{"compound": "MgZr4Cu", "space_group": "P4/mmm", "method": "r2SCAN", "volume per atom [A^3/atom]": 21}
{"compound": "Cu₃Pt₂Ba", "space_group": "P6/mmm, no. 191", "method": "HSE06", "volume per atom [A^3/atom]": 18}
{"compound": "Cu₂GeS₂Te", "space_group": "Imm2, no. 44", "method": "r²SCAN+rVV10", "volume per atom [A^3/atom]": 21}
{"compound": "NbZrCAs", "space_group": "P3̄m1, no. 164", "method": "PET-OMat-S (machine-learned potential)", "volume per atom [A^3/atom]": 15}
{"compound": "Rb₆Te₅Se", "space_group": "P31m, no. 157", "method": "r2SCAN", "volume per atom [A^3/atom]": 47}
{"compound": "Nb₄TiC₄", "space_group": "I4/m, no. 87", "method": "PBEsol", "volume per atom [A^3/atom]": 12}
{"compound": "Cd₆S₂SeTe₃", "space_group": "Cm, no. 8", "method": "PET-OMat-S (machine-learned potential)", "volume per atom [A^3/atom]": 32}
{"compound": "Al₂Cu₈PtCo₃", "space_group": "Pm, no. 6", "method": "EAM (force field)", "volume per atom [A^3/atom]": 12}
{"compound": "HgS (mercury sulfide)", "space_group": "P4₂/mnm, no. 136", "method": "PBEsol", "volume per atom [A^3/atom]": 27, "measured": "HgS (F-43m): volume 25.05 Å³/atom (diffraction)"}
{"compound": "Cd3Zn2SeTe4", "space_group": "Imm2", "method": "PET-MAD-S 1.6 (machine-learned potential)", "volume per atom [A^3/atom]": 31}
{"compound": "AlB2-type Ga₂Ba", "space_group": "P6/mmm, no. 191", "method": "r2SCAN", "volume per atom [A^3/atom]": 29}
{"compound": "In₄LaBa₃", "space_group": "P4/mmm, no. 123", "method": "HSE06", "volume per atom [A^3/atom]": 37}